cubic AuIn5S8 (F-43m, #216); PBE (remark: without LO-TO splitting); highest-frequency Γ mode without LO–TO splitting: 342 cm⁻¹
MnTiO3 (R3c), -1.5% biaxial strain in the (0001) plane; MACE-MPA-0 (machine-learned potential); mean atomic volume: 11 A^3/atom; vs expt.: unstrained MnTiO3 (R-3): volume 10.89 Å³/atom (diffraction)
W3MoS3Se5 (Cm), -1.6% biaxial strain in the (100) plane; PBE+D3(BJ); mean atomic volume: 18 A^3/atom
rhombohedral VMoN2 (R-3m, #166); PBEsol; mean atomic volume: 9 A^3/atom
CaZrO3 (Cm), -1.6% biaxial strain in the (010) plane; r2SCAN; electron band mass: 1.28 m_e
MgHg7O8 (P3m1); r2SCAN; E_form: -0.5 eV/atom
GaAl4Sb5 (Imm2), -0.75% biaxial strain in the (100) plane; PBEsol; energy difference ΔE with respect to the unstrained lattice: 1.153 meV atom⁻¹; half-trace of the in-plane stress tensor (compression negative): -0.824 GPa
cubic ordered Sn0.75Si0.25C (P-43m, #215); r2SCAN; electron band mass: 0.60 m_e
B1 AgCl; PBE (remark: without LO-TO splitting); highest-frequency Γ mode without LO–TO splitting: 93 cm⁻¹; vs expt.: highest zone-centre phonon 119 cm⁻¹ (25 K, far-infrared reflection)
Y2ScInN4 (R-3m); PET-OMAD-S (machine-learned potential); E_form: -1.4 eV/atom
HfNb7C2N6 (Pmm2); PBE; mean atomic volume: 11 A^3/atom
tetragonal MgLaYO4 (I4mm, #107), at 6 GPa; r2SCAN; mean atomic volume: 12 A^3/atom
Hg4SSeTe2 (Pm), at 1.5 GPa; MACE-MPA-0 (machine-learned potential); mean atomic volume: 32 A^3/atom
cubic BaZrO3 (Pm-3m); HSE06; computed bandgap energy: 4.5 eV; vs expt.: band gap 4.76 eV (cubic perovskite, UV-visible transmittance)
ScAlO3 (R32); LDA; low-frequency dielectric constant: 15
VTaGe4 (Pmc21), +1% uniaxial strain along [001]; SevenNet-0 (machine-learned potential); energy difference ΔE with respect to the unstrained lattice: 0.491 meV atom⁻¹; axial stress under uniaxial loading (tensile positive): 0.996 GPa